Simulation summary

At the PBEsol level, orthorhombic MnFeInGa [Pmmm] (remark: without LO-TO splitting) shows a highest-frequency Γ mode without LO–TO splitting of 251 cm⁻¹.

At the r2SCAN level, orthorhombic In2NP [Pmc2_1] shows an a-axis lattice constant of 3.846 Å, a b-axis lattice constant of 6.668 Å, a c-axis lattice parameter of 6.289 Å, a ρ of 5.654 g/cm^3 and an avg. NN distance rNN of 2.275 Å.

At the optB88-vdW level, InSe [C2/m] (-0.75% biaxial strain in the (100) plane) (remark: doubtful: it relaxed to a cell whose proportions differ from the given one's by over 8%) shows a total energy per atom referenced to zero strain of 0.577 meV atom⁻¹ and an average of the two in-plane principal stresses (tension taken as positive) of -0.410 GPa.

At the LDA level, monoclinic RbLiMg3O4 [Cm] shows an atomic volume of 12.1 Å³/atom.

According to LDA, half-Heusler NbIrGe [F-43m] has a ν_VRH of 0.331, a longitudinal acoustic velocity (polycrystalline average) of 5.338 km s⁻¹, a transverse wave speed cT in a polycrystalline solid of 2.682 km s⁻¹ and a Debye temperature from elastic wave velocities of 346.9 K.

At the rev-vdW-DF2+SOC level, tetragonal VFePt2 [P4/mmm] (remark: doubtful) shows a magnetic moment per atom of 0.23 μB/atom.

At the LDA level, trigonal PdNiAgIn2 [P3m1] (at 12 GPa) shows an atomic volume of 15.9 Å³/atom.

According to PET-OMAD-S (machine-learned potential), Cd2Mg2SSe3 [P3m1] has a formation enthalpy of -0.91 eV per atom.

According to PBEsol, tetragonal Mg2AgGaTe4 [I-42m] (+4.5% uniaxial strain along [001]) (remark: without LO-TO splitting) has a highest-frequency Γ mode without LO–TO splitting of 262 cm⁻¹.

According to GAM, orthorhombic perovskite YInO3 has an average high-frequency dielectric constant of 4.354 and an isotropically averaged refractive index n(λ → ∞) of 2.087.

According to PBEsol, monoclinic TaW2Ti [C2/m] has an electronic density of states near the Fermi level (within about 0.2 eV) of 1.115 states/eV per atom, a ⟨vF⟩ of 4.531 10⁵ m/s, a Voigt–Reuss–Hill shear modulus of 73.88 GPa, a VRH Young's modulus of 200.7 GPa, an unscreened plasma energy averaged over polarisation directions of 7.117 eV and a ρ0λ averaged over transport directions of 5.586 10⁻¹⁶ Ω m².

At the HSE06 level, tetragonal LiGaSe2 [P-4m2] shows an average electron effective mass of 0.19 m0.

At the DD-r2SCANH level, tetragonal SrNbNO2 [P4mm] (on the lattice of BaNbNO2) shows a theoretical band gap of 3.26 eV. Experiment gives unstrained SrNbNO2 (alloy, I4/mcm) a band gap of 1.9 eV (optical absorption edge).

According to LDA, orthorhombic Pt2IrZn [Cmmm] (on the lattice of Pt2NiZn) has an electronic density of states near the Fermi level (within about 0.2 eV) of 0.631 states/eV per atom and a ⟨vF⟩ of 5.690 10⁵ m/s.

According to HSE06, orthorhombic Nb3V2Cr [Cmmm] (+3.6% biaxial strain in the (001) plane) has a theoretical band gap of 0.00 eV.

According to HSE06, tetragonal SrGa2S4 [I422] (remark: doubtful: it includes the strain energy of another functional's geometry) has a formation enthalpy of -1.29 eV per atom.

At the PET-OMat-S (machine-learned potential) level, tetragonal Sr2Cr2OTe2F2 [I4/mmm] (at 12 GPa) shows an atomic volume of 17.5 Å³/atom.

At the r2SCAN level, tetragonal MgCoNi2C [P4/mmm] shows an atomic volume of 10.7 Å³/atom.

According to LMBJ, rhombohedral NaAgN2O6 [R-3] has an average electron effective mass of 3.86 m0.

According to PBEsol, B2AsP [Pmc21] has an atomic volume of 12.5 Å³/atom.

At the vdW-DF-cx level, AlSiCN [P3m1] (+2.4% biaxial strain in the (0001) plane, other dimensions held) shows a total energy per atom referenced to zero strain of 19.46 meV atom⁻¹ and an average of the two in-plane principal stresses (tension taken as positive) of 11.63 GPa.

At the LDA level, cubic ordered Mg0.25Zn0.75O [P-43m] shows an atomic volume of 11.3 Å³/atom.

At the SevenNet-l3i5 (machine-learned potential) level, orthorhombic CsKPdI4 [Pmmm] shows an atomic volume of 49.4 Å³/atom.

According to mBEEF, hexagonal TaNiSi [P-62m] (on the lattice of ZrNiSi) has a theoretical band gap of 0.00 eV.

At the HISS+SOC level, monoclinic SnGe2Se6 [C2/m] (on the lattice of SnPt2Se6) shows a theoretical band gap of 0.00 eV.

According to HSE06, AuB4 [R-3m] has an electronic density of states near the Fermi level (within about 0.2 eV) of 0.225 states/eV per atom.

According to GW (G₀W₀@r2SCAN), orthorhombic BaSrZnF6 [Imm2] has a theoretical band gap of 8.13 eV.

At the rVV10 level, PtS2 [P63mc] shows a lowest zone-center optical phonon frequency (negative if imaginary) of 27.49 cm⁻¹, a direction-averaged lattice contribution to the thermal conductivity at 300 K of 71.77 W/m·K, a phonon thermal conductivity κph in the plane normal to c at 300 K of 105.9 W/m·K and a lattice thermal conductivity (κxx + κyy + κzz)/3 at 300 K with one isotope per element of 74.82 W/m·K. In experiments on PtS2 (P-3m1), the thermal conductivity is 85.6 W/(m K) (film, 4 nm, in the basal plane, 295 K, optothermal Raman).

According to MACE-MPA-0 (machine-learned potential), rhombohedral Ag2GeCdCl6 [R3] has a lowest zone-center optical phonon frequency (negative if imaginary) of 27.15 cm⁻¹.

At the HSE06 level, BaO2 [C2/m] shows a theoretical band gap of 3.85 eV.

At the PBEsol level, hexagonal Ti2RhPtIn2 [P-6m2] shows a formation enthalpy of -0.54 eV per atom.

At the HSE06 level, tetragonal Li2BaHfO4 [I-42m] shows a formation enthalpy of -2.74 eV per atom.